Task: estimate the GGA-PBE result for the (10-10) surface of w-BN (space group P63mc) (8.8 Å film).
Answer: valence band maximum below the vacuum level 6.35 eV

Q: What does PBE+D3 give for a two-dimensional structure of Bi1 Sb1 Te3 (space group P2/m) (layer count 1)?
A: The valence band maximum below the vacuum level is 4.41 eV.

Q: What does GGA-PBEsol give for the (11-20) face of wurtzite aluminum antimonide (space group P63mc) (13.1 Å thick film)?
A: The valence band maximum below the vacuum level is 4.93 eV.
When AlSb (phase not stated) is measured, the ionisation energy is 5.22 eV (photothreshold).

Task: estimate the HSE result for a two-dimensional structure of Bi1 Sb1 Se2 Te1 (space group R-3m) (thickness of 2 layers).
Answer: valence band maximum below the vacuum level 5.73 eV

Q: What does r²SCAN+D3(BJ) give for the (100) face of As1 Be1 Li1 (space group P4/nmm) (11.3 Å thick film)?
A: The valence band maximum below the vacuum level is 4.38 eV.

Task: estimate the GGA-PBEsol result for a two-dimensional structure of Br2 Co1 Cr1 S2.
Answer: valence band maximum below the vacuum level 5.74 eV

Q: What does GGA-PBEsol give for the (11-20) face of As1 Ga3 P1 Sb1 (space group P3m1) (4.1 Å thick film)?
A: The valence band maximum below the vacuum level is 5.20 eV.

Task: estimate the PBEsol+D3 result for the (11-20) face of Cs1 Lu1 S2 (space group P63/mmc) (9.9 Å thick film).
Answer: valence band maximum below the vacuum level 3.64 eV

Q: What does GGA-PBE give for the (100) surface of SnSiO4 (space group P-421m) (9.1 Å film)?
A: The valence band maximum below the vacuum level is 7.39 eV.

Q: What does PBE+D3 give for the (10-10) face of zincite (zinc oxide) (8.5 Å thick film)?
A: The valence band maximum below the vacuum level is 5.83 eV.
Measurements on the (10-10) surface of ZnO (P63mc) find an ionisation energy of 7.82 eV ((10-10) face).

Q: What does GGA-PBEsol give for neutral Hf on the Zr site in a sheet of Hf1 Se6 Sn1 Zr1 (36-atom supercell)?
A: The valence band maximum below the vacuum level is 5.74 eV.

Task: estimate the GGA-PBE result for the (11-20) face of Al3 As5 Ga2 (space group R3m) (6.1 Å thick film).
Answer: valence band maximum below the vacuum level 5.21 eV

Task: estimate the HSE result for the (100) face of Bi1 Br1 O2 Sr1 (space group Cmcm) (5.9 Å thick film).
Answer: valence band maximum below the vacuum level 7.12 eV

Task: estimate the HSE06@PBE result for the (001) surface of NaZnF3 (space group Pnma) (8.1 Å film).
Answer: valence band maximum below the vacuum level 9.25 eV

Q: What does HSE give for the (11-20) face of SrCeO3 (strontium cerate) (space group P3m1) (3.9 Å thick film)?
A: The valence band maximum below the vacuum level is 5.42 eV.

Task: estimate the r²SCAN+rVV10 result for a two-dimensional structure of Bi1 Ge1 Sb1 Se4 (remark: doubtful).
Answer: valence band maximum below the vacuum level 4.91 eV